{"formula": "YScGa2N4", "sg": "C2/m", "xc": "r2SCAN meta-GGA", "lowest optical phonon frequency at Γ (imaginary shown as negative) [cm-1]": 120.2, "mean electronic dielectric constant ε∞": 7.913, "direction-averaged n(0)": 2.813}
{"formula": "Mg3Nd", "sg": "Fm-3m", "xc": "SevenNet-0 (machine-learned potential)", "volume per atom [A^3/atom]": 25.5, "lab value": "volume = 25.23 Å³/atom (diffraction)"}
{"formula": "La3Sb2Te", "sg": "P-3m1", "xc": "DFT (PBEsol)", "electronic density of states near the Fermi level (within about 0.2 eV) [states/eV per atom]": 0.375, "shear modulus (VRH average) [GPa]": 31.15, "Young's modulus (Voigt–Reuss–Hill average) [GPa]": 79.40, "elastic stiffness constant C11 [GPa]": 99.52, "elastic stiffness constant C12 [GPa]": 30.74, "elastic stiffness constant C13 [GPa]": 46.94}
{"formula": "InAlBi2", "sg": "P-4m2", "xc": "DFT-LDA", "remark": "without LO-TO splitting", "top zone-centre optical mode [cm-1]": 300}
{"formula": "Cs2Y2S3Te", "sg": "P3m1", "case": "-3% (0001) biaxial strain", "xc": "r2SCAN meta-GGA", "lowest optical phonon frequency at Γ (imaginary shown as negative) [cm-1]": 39.24, "mean electronic dielectric constant ε∞": 5.303, "direction-averaged n(0)": 2.303}
{"formula": "Na3BiS4", "sg": "I-42m", "case": "on the lattice of Ag3BiS4", "xc": "PET-MAD-S 1.6 (machine-learned potential)", "remark": "without LO-TO splitting", "top zone-centre optical mode [cm-1]": 358}
{"formula": "CsAgAlF6", "sg": "C2", "xc": "SevenNet-l3i5 (machine-learned potential)", "remark": "doubtful; without LO-TO splitting", "top zone-centre optical mode [cm-1]": 507}
{"formula": "Ti3Si5C8", "sg": "P3m1", "xc": "DFT (PBEsol)", "volume per atom [A^3/atom]": 11.3}